DFT results

## Na3AsS4 (#217)
DFT (PBEsol) results
volume: 21.4 Å³/atom

## ZnPd3 (#221), (001) in-plane biaxial strain of -0.75%
r2SCAN-L results
volume: 14.8 Å³/atom

## Ti2Zr2AsSb (#107)
HSE12s results
volume: 18.9 Å³/atom

## Sn2PtSe6 (P-3m1)
SCAN+rVV10 results
volume: 24.6 Å³/atom

## TiNbSi (#189)
DFT (PBEsol) results
volume: 15.5 Å³/atom

## ZnMg2C3N6 (#12), pressurized to 8 GPa
MACE-MPA-0 (machine-learned potential) results
volume: 10.5 Å³/atom

## BeAg2SnS4 (I-4)
PET-OMat-S (machine-learned potential) results
volume: 21.6 Å³/atom

## Ru2CuAl (P4/mmm)
MS-PBEl results
volume: 12.9 Å³/atom

## ZnCu2GeTe4 (#121), ε_[100] = +1.5%, uniaxial
DFT (PBEsol) results
volume: 26.7 Å³/atom

## Al3ZnSc2 (#194)
r2SCAN meta-GGA results
volume: 17.6 Å³/atom

## ZrSn2S6 (R-3)
HSE06+D3(BJ) results
volume: 21.9 Å³/atom

## AlNi7 (#139), (100) in-plane biaxial strain of -1.5%
r2SCAN meta-GGA results
volume: 10.6 Å³/atom

## LiSn2I5 (C2), -1% uniaxial strain along [100]
PET-OMAD-S+D3(BJ) (machine-learned potential) results
volume: 34.3 Å³/atom

## BTe (P-3m1)
HSE06+D3 results
volume: 21.2 Å³/atom

## RhKO2 (#164)
MACE-MPA-0 (machine-learned potential) results
volume: 13.5 Å³/atom

## Pb3MgSeSTe2 (#6)
DFT-LDA results
volume: 29.6 Å³/atom

## Pb2Rb2STe2 (#12)
r2SCAN meta-GGA results
volume: 41.7 Å³/atom

## InGa5N4As2 (P1)
r2SCAN meta-GGA results
volume: 15.2 Å³/atom

## infinite-layer NiLaO2, (100) in-plane biaxial strain of -3%
DFT (PBEsol) results
volume: 12.2 Å³/atom

## GaAlNa2S3Te (#1)
vdW-DF3-opt2 results
volume: 24.8 Å³/atom

## LiF (#225), (110) in-plane biaxial strain of +0.8%
DFT (PBEsol) results
volume: 8.1 Å³/atom
lab value: unstrained LiF (Fm-3m): volume 8.17 Å³/atom (diffraction)

## In2AgNaSe3Te (#1)
PBEsol+D3 results
volume: 28.2 Å³/atom

## CdRuPdIn (F-43m)
HISS+SOC results
volume: 16.5 Å³/atom

## Ag4PdCa (#216)
r2SCAN+SOC results
volume: 19.2 Å³/atom

## V2S5 (#15)
r2SCAN meta-GGA results
volume: 18.4 Å³/atom

## Al4NP2As (P-4m2)
GFN1-xTB (tight binding) results
volume: 19.0 Å³/atom

## CuPt3Mn2 (#123)
HSEsol results
volume: 14.2 Å³/atom

## Heusler MnCo2Si (Fm-3m)
r2SCAN meta-GGA results
volume: 10.9 Å³/atom
lab value: volume 11.09 Å³/atom (diffraction)

## GaRhFeZr (#216), pressurized to 3 GPa
MS-B86bl results
volume: 14.4 Å³/atom

## Bi2MgO4 (#12)
r2SCAN+D3(BJ)-ATM results
volume: 14.8 Å³/atom

## Al4Ag (#166)
DFT-LDA results
volume: 15.8 Å³/atom

## hexagonal MoP
r2SCAN meta-GGA results
volume: 14.4 Å³/atom
lab value: volume 14.35 Å³/atom (diffraction)